Simulation summary

Within r2SCAN, TlAl3S5 (thallium aluminum sulfide) [C2/m, monoclinic] is found to have a volume per atom of 19.6 Å³ per atom. Sc6ZnGa3 [P21/m] was studied in r2SCAN, where its volume per atom equals 19.7 Å³ per atom. Within r2SCAN, YSc2In [Immm] is found to have a volume per atom of 25.9 Å³ per atom. YAgAs2 [P4/nmm] was studied in r2SCAN, where its volume per atom equals 20.5 Å³ per atom. Within r2SCAN, MgGaSn2 intermetallic [P4/mmm, tetragonal] is found to have a volume per atom of 23.1 Å³ per atom. BaZn2Al [Cmcm] was studied in r2SCAN, where its volume per atom equals 24.6 Å³ per atom. Within r²SCAN+rVV10, Pb3P2S8 [P2_13, cubic] is found to have a volume per atom of 25.1 Å³ per atom. MgMnVP2O8F2 [P-1, triclinic] was studied in r²SCAN+U, where its volume per atom equals 11.8 Å³ per atom. Within r2SCAN, Y2CSe [R3m, rhombohedral] is found to have a volume per atom of 20.3 Å³ per atom. Na2RbSbO4 [I-42m, tetragonal] was studied in r2SCAN, where its volume per atom equals 16.9 Å³ per atom. Within r2SCAN, Hf3Au2Zn4 intermetallic [C2/m, monoclinic] is found to have a volume per atom of 17.1 Å³ per atom. Zr2SnSiTe2 [P-4m2] was studied in r2SCAN, where its volume per atom equals 22.8 Å³ per atom. Ba12SrCa3 intermetallic [P4/mmm, tetragonal] was studied in r2SCAN, where its volume per atom equals 61.9 Å³ per atom. Within r2SCAN, NpIn3 intermetallic [Pm-3m, cubic] is found to have a volume per atom of 24.9 Å³ per atom. TaNb2W3Mo6 [Immm] was studied in r2SCAN, where its volume per atom equals 16.2 Å³ per atom. Within r2SCAN, La8Ir5Pd intermetallic [I-4, tetragonal] is found to have a volume per atom of 26.3 Å³ per atom. Within r2SCAN, PbCaSiO5 [C2/c, monoclinic] is found to have a volume per atom of 13.0 Å³ per atom. TaIr4Al5 intermetallic [P4/mmm, tetragonal] was studied in r2SCAN, where its volume per atom equals 14.0 Å³ per atom. Within r²SCAN+rVV10, Cs2Hg2ThI6 (cesium mercury thorium iodide) [C2/m, monoclinic] is found to have a volume per atom of 46.6 Å³ per atom. Within r2SCAN, Sc5NS4 [I4/mmm, tetragonal] is found to have a volume per atom of 16.6 Å³ per atom. Within r2SCAN, Ta2Nb2C3 (tantalum niobium carbide) [C2/m, monoclinic] is found to have a volume per atom of 12.5 Å³ per atom. Ta2Co2GaSb (tantalum cobalt gallium antimonide) [I-42d, tetragonal] was studied in r2SCAN, where its volume per atom equals 16.3 Å³ per atom. Ca2Pt4Ge3As [P-4m2] was studied in r2SCAN, where its volume per atom equals 19.0 Å³ per atom. Within r2SCAN, CsV3O12Te2 [P6_3, hexagonal] is found to have a volume per atom of 14.5 Å³ per atom. Within r2SCAN, SrCoNiSi2 (strontium cobalt nickel silicide) [I-4m2, tetragonal] is found to have a volume per atom of 16.7 Å³ per atom. Within r²SCAN+U, YbMnO4 (ytterbium manganese oxide) [I4_1/amd, tetragonal] is found to have a volume per atom of 12.6 Å³ per atom. Ca8As5I [I-4, tetragonal] was studied in r²SCAN+rVV10, where its volume per atom equals 26.0 Å³ per atom. BeICl [C2/m, monoclinic] was studied in r²SCAN+rVV10, where its volume per atom equals 28.7 Å³ per atom. Ti3InN (titanium indium nitride) [C2/m, monoclinic] was studied in r2SCAN, where its volume per atom equals 15.0 Å³ per atom. Within r2SCAN, Hf3Cu4Si4 [Immm] is found to have a volume per atom of 14.8 Å³ per atom. BaMg2Ag4Zn intermetallic [R-3m, rhombohedral] was studied in r2SCAN, where its volume per atom equals 22.7 Å³ per atom. Within r2SCAN, CsGe (cesium germanide) [P-43n, cubic] is found to have a volume per atom of 40.8 Å³ per atom. In experiments on it, the volume is 39.77 Å³/atom (296 K, diffraction).